First-principles data

Au₄Hg₃ in Immm by HSE06 (remark: doubtful: it relaxed to a cell whose proportions differ from the given one's by over 8%) -> calculated energy band gap 0.0 eV
Ga₃AlN₃P in R3m, biaxial ε∥ = -1%, (0001) plane by B3PW91 -> calculated energy band gap 1.3 eV
Cd₃Mg₂S₄Se in Imm2 by HSE06 -> calculated energy band gap 1.4 eV
Ru₂B₃ in P6₃/mmc by HISS -> calculated energy band gap 0.0 eV
ZrTiFe₂Ir₂Ga₂ in P4̄m2, P4̄m2 configuration, 67% heteroatomic pairs by PBEsol -> calculated energy band gap 0.0 eV
europium oxybromide (EuOBr) in P4/nmm by rev-vdW-DF2 -> calculated energy band gap 0.0 eV
SnHg₂STe₂ in Imm2 by HSE06 -> calculated energy band gap 0.0 eV
NbAlCo in P6₃/mmc, constrained to the NbRuCo lattice by HSE12 -> calculated energy band gap 0.0 eV
CoPt4 in I4/mmm, +1.6% biaxial strain in the (001) plane, other dimensions held by PBEsol -> calculated energy band gap 0.0 eV
Cu₅Zn₂Al in I4/mmm by PBEsol -> calculated energy band gap 0.0 eV
Pb₄GeS₂Se₃ in R3̄m, constrained to the Pb₄SnS₂Se₃ lattice by BEEF-vdW -> calculated energy band gap 0.5 eV
Y8ON in C2, +3% biaxial strain in the (010) plane by r2SCAN -> calculated energy band gap 0.0 eV
Ga5AlP2As4 in Pmm2, +3.6% shear strain between [010] and [001] by HSE06@PBE -> calculated energy band gap 1.7 eV
CoNi₃SiGe in P6̄m2 by HSE06 -> calculated energy band gap 0.0 eV
MgCdGe₂As₄ in C2, C2 configuration by HSE06 -> calculated energy band gap 1.0 eV
MnCoB₂ in Pmc2₁, external pressure of 2 GPa by HSE06 (remark: doubtful: the cell isn't fully relaxed) -> calculated energy band gap 0.0 eV
TiCo3 in Fm-3m by HSE06 (remark: doubtful) -> calculated energy band gap 0.0 eV
scheelite-type calcium molybdate in I4₁/a, biaxial ε∥ = -0.8%, (100) plane by HSEsol -> calculated energy band gap 5.0 eV; vs expt.: unstrained CaMoO4 (I41/a): band gap 4.76 eV (single crystal, optical absorption edge)
YAlCl6 in C2, -2% biaxial strain in the (001) plane by HSE06+D3 -> calculated energy band gap 6.0 eV
AuAlGeSe₄ in I4̄ by HSE06 -> calculated energy band gap 1.8 eV
B₅P₂AsSb₂ in P1, P1 configuration, 56% heteroatomic pairs by r2SCAN -> calculated energy band gap 1.1 eV
zinc blende cadmium sulfide by HSE06 -> calculated energy band gap 2.1 eV; vs expt.: band gap 2.53 eV (zincblende, 300 K, direct)
IrRu₅ in Cmmm, external pressure of 12 GPa by r2SCAN -> calculated energy band gap 0.0 eV
Hf₄Se₇Te in P3m1 by HSEsol -> calculated energy band gap 0.0 eV
V₃Te₂Se₄ in Cm, under uniaxial strain of -2% in the [010] direction by rev-vdW-DF2 -> calculated energy band gap 0.0 eV
Sr₂SeI₂ in R3̄m by DD-RSH-CAM -> calculated energy band gap 4.9 eV
ZrTaSnS₆ in Cm, biaxial ε∥ = +0.5%, (001) plane by r2SCAN+D3(BJ) -> calculated energy band gap 0.0 eV
Pb₂Hg₂ZnTe₅ in I4̄m2 by AM05 -> calculated energy band gap 0.7 eV
La₂TaNbO₈ in C2, biaxial ε∥ = +0.8%, (100) plane by PBE0 -> calculated energy band gap 6.2 eV
C3H6N8 in P-1 by HSEsol -> calculated energy band gap 5.2 eV
Nd₂AlNO₃ in I4mm by HSE12s -> calculated energy band gap 2.2 eV
CoFCl in P2₁/m, spin-parallel state by HSE06 -> calculated energy band gap 3.6 eV